First-principles data

Q: What does SevenNet-0 (machine-learned potential) give for orthorhombic Co2FeSn3 (Cmmm) (remark: not the ground state)?
A: The atomic volume is 17.4 Å³ per atom.

Q: What does HSE06 give for fergusonite LaNbO4?
A: The computed min. direct gap is 5.363 eV.
When it is measured, the band gap is 4.35 eV (monoclinic fergusonite, powder, UV-vis diffuse reflectance).

Task: estimate the PBEsol result for Pb4GeSn3 (Amm2).
Answer: E_form 0.21 eV per atom

Task: estimate the SCAN result for rhombohedral AlPt2Zn2Ga2 (R-3m).
Answer: computed electronic band gap 0.00 eV

Task: estimate the AM05 result for Cu2Sb-type MnAlGe (P4/nmm) (-1% uniaxial strain along [001]).
Answer: mean density of states in a window of roughly ±0.2 eV centred on EF 0.503 states/eV per atom, spin polarization P close to the Fermi level -6.37 % and maximum local spin moment 2.112 μ_B
In experiments on unstrained MnAlGe (P4/nmm), the ordered moment is 1.4 μB (powder, for Mn, neutron diffraction).

Task: estimate the PBEsol result for rhombohedral ordered Cd0.5Zn0.5Se0.25Te0.75 (R3m).
Answer: θD from the mean sound velocity 194.2 K

Q: What does r²SCAN give for orthorhombic W2MoAl (Ama2)?
A: The E_form is -0.14 eV per atom.

Task: estimate the PET-OMat-S (machine-learned potential) result for rutile SnO2 (P42/mnm) (-0.8% uniaxial strain along [110]).
Answer: frequency of the lowest Γ-point optical mode (negative values denote imaginary frequencies) 15.93 cm⁻¹

Task: estimate the optB86b-vdW result for tetragonal W2Cu3Zn (P4/mmm).
Answer: E_form 0.21 eV per atom

Task: estimate the rVV10 result for trigonal ordered NbS0.75Se1.25 (P3m1) (-1.2% uniaxial strain along [1-100]) (remark: without LO-TO splitting).
Answer: highest phonon wavenumber at q = 0 (without LO–TO splitting) 350 cm⁻¹

Q: What does r²SCAN give for hexagonal Sc2HfZn6 (P6/mmm)?
A: The mean density of states in a window of roughly ±0.2 eV centred on EF is 0.680 states/eV per atom.

Task: estimate the r2SCAN+SOC result for rhombohedral ordered In0.6Al0.4P0.6As0.4 (R3m) (at 1.5 GPa).
Answer: atomic volume 24.1 Å³ per atom

Task: estimate the PBEsol result for tetragonal AgCuSc2S4 (I-42m).
Answer: mh* (harmonic average over directions) 1.162 m₀, Hill-averaged shear modulus GH 10.04 GPa, aggregate Young's modulus Y (VRH) 28.79 GPa, c11 87.97 GPa, c12 77.02 GPa and c13 64.40 GPa

Q: What does PBEsol give for Li2InBS4 (I-4)?
A: The Hill-averaged shear modulus GH is 23.33 GPa, the aggregate Young's modulus Y (VRH) is 60.79 GPa, the c11 is 76.41 GPa, the c12 is 30.05 GPa and the c13 is 45.58 GPa.

Q: What does r²SCAN give for tetragonal ordered Ta2W0.5Mo0.5 (P4/mmm)?
A: The c-axis resistivity–mean free path product is 11.89 10⁻¹⁶ Ω m².

Task: estimate the r²SCAN result for anatase-type TaNO.
Answer: mass density 8.929 g/cm³, average nearest-neighbor distance ⟨dNN⟩ 1.950 Å, unit-cell parameter a 3.908 Å, unit-cell parameter c 10.28 Å and mean distance between the tantalum site and the 5 closest atoms 1.996 Å